Calculated properties

Task: estimate the vdW-DF-cx+U result for Lu2C (R-3m).
Answer: atomic volume 20.0 Å³/atom

Q: What does PET-OMat-S (machine-learned potential) give for trigonal VTi2Si3C6 (P3m1) (under an applied pressure of 4 GPa)?
A: The atomic volume is 11.4 Å³/atom.

Task: estimate the r²SCAN result for Ta2CoAl3 (P63/mmc).
Answer: atomic volume 14.5 Å³/atom

Q: What does GGA-PBEsol give for monoclinic ZnTa2O6 (zinc tantalate) (C2) (biaxially strained by +2.4% in the (001) plane)?
A: The atomic volume is 12.7 Å³/atom.
As measured, unstrained ZnTa2O6 (Pbcn) has a volume of 11.32 Å³/atom (diffraction).

Q: What does DFT-LDA give for C2Br3N (Cmc21) (at 3 GPa)?
A: The atomic volume is 18.4 Å³/atom.

Q: What does r²SCAN give for monoclinic Mg2Ga (C2/m)?
A: The atomic volume is 20.1 Å³/atom.
In experiments on Mg2Ga (P-62c), the volume is 20.15 Å³/atom (diffraction).

Q: What does r2SCAN+rVV10 give for monoclinic MoTaSe4 (C2/m)?
A: The atomic volume is 21.4 Å³/atom.

Task: estimate the GGA-PBEsol result for Cr8Ni (I4/mmm).
Answer: atomic volume 11.1 Å³/atom

Q: What does HSE06+D3(BJ) give for C16H30Si2 (P-1)?
A: The atomic volume is 9.2 Å³/atom.
In experiments on it, the volume is 9.78 Å³/atom (178 K, diffraction).

Task: estimate the HSE result for trigonal CaLaAu2Pb2 (P-3m1).
Answer: atomic volume 26.3 Å³/atom

Task: estimate the GGA-PBEsol result for InGa3N4 (R3m).
Answer: atomic volume 12.4 Å³/atom

Task: estimate the r²SCAN result for rhombohedral MgHg4S2Se3 (R3m).
Answer: atomic volume 27.5 Å³/atom

Task: estimate the r2SCAN+D3(BJ) result for triclinic Sr2Te3 (P-1).
Answer: atomic volume 37.2 Å³/atom

Task: estimate the MACE-MPA-0+D3(BJ) (machine-learned potential) result for cubic Li9NO3 (Pm-3m).
Answer: atomic volume 8.0 Å³/atom

Task: estimate the r2SCAN+rVV10 result for rhombohedral In2Ge3S3Te3 (R3m).
Answer: atomic volume 25.1 Å³/atom

Task: estimate the r²SCAN result for B2 TiAu (Pm-3m).
Answer: atomic volume 17.3 Å³/atom
In experiments on TiAu (Pm-3m), the volume is 17.23 Å³/atom (diffraction).

Task: estimate the r2SCAN+rVV10 result for orthorhombic ZrSnTe10 (Amm2).
Answer: atomic volume 34.9 Å³/atom

Q: What does r²SCAN give for monoclinic RbKCu4Cl4I2 (Pm)?
A: The atomic volume is 26.3 Å³/atom.

Q: What does DFT-LDA give for orthorhombic AuNi2Sn2 (Pmma)?
A: The atomic volume is 16.0 Å³/atom.

Q: What does GGA-PBEsol give for hexagonal HgZnS2 (P63mc)?
A: The atomic volume is 22.2 Å³/atom.

Q: What does r²SCAN give for MoGeO4 (P-421m)?
A: The atomic volume is 10.4 Å³/atom.

Task: estimate the GGA-PBEsol result for hexagonal ReIr3 (P63/mmc).
Answer: atomic volume 14.1 Å³/atom

Task: estimate the PET-OMat-S (machine-learned potential) result for tetragonal Co9ZnGa2 (P4/mmm) (under an applied pressure of 4 GPa).
Answer: atomic volume 11.3 Å³/atom

Q: What does MACE-MPA-0+D3(BJ) (machine-learned potential) give for monoclinic Ba2BiSb3O8 (Cm)?
A: The atomic volume is 20.9 Å³/atom.